According to r²SCAN, monoclinic LaZnSi₂ [P2₁/m, No. 11] (uniaxial [100] strain of +0.75%) has a unit-cell parameter a of 4.476 Å, a lattice constant b of 4.273 Å, a unit cell dimension c of 8.685 Å, a crystallographic density D_x of 5.389 g/cm³, a mean nearest-neighbour (NN) spacing of 2.620 Å and a shortest center-to-vertex distance in the Zn coordination polyhedron of 2.417 Å.

At the HSE06+D3 level, hexagonal xenon [P6₃/mmc, No. 194] (P = 4 GPa) shows a unit-cell parameter a of 3.931 Å, a unit cell dimension c of 6.421 Å, a crystallographic density D_x of 5.073 g/cm³, a mean nearest-neighbour (NN) spacing of 3.931 Å, a shortest center-to-vertex distance in the Xe coordination polyhedron of 3.931 Å and a maximum first-shell Xe–neighbour separation r_max of 3.932 Å. Measurements on Xe (P63/mmc) find a = 4.34 Å (film, 26 K). Measurements on Xe (solid, Fm-3m) at ambient pressure find a density of 3.779 g/cm³ (0 K).

According to r²SCAN, tetragonal Ge₅S₂Se₃ [I4/mmm, No. 139] has a unit-cell parameter a of 3.915 Å, a unit cell dimension c of 27.63 Å, a crystallographic density D_x of 5.208 g/cm³ and a mean nearest-neighbour (NN) spacing of 2.690 Å.

According to r²SCAN+D3(BJ), trigonal CdAl₂SnO₆ [P3̄m1, No. 164] has a unit-cell parameter a of 3.155 Å, a unit cell dimension c of 13.37 Å, a crystallographic density D_x of 5.491 g/cm³, a mean nearest-neighbour (NN) spacing of 1.905 Å, a shortest center-to-vertex distance in the Al coordination polyhedron of 1.695 Å and a maximum first-shell Al–neighbour separation r_max of 1.885 Å.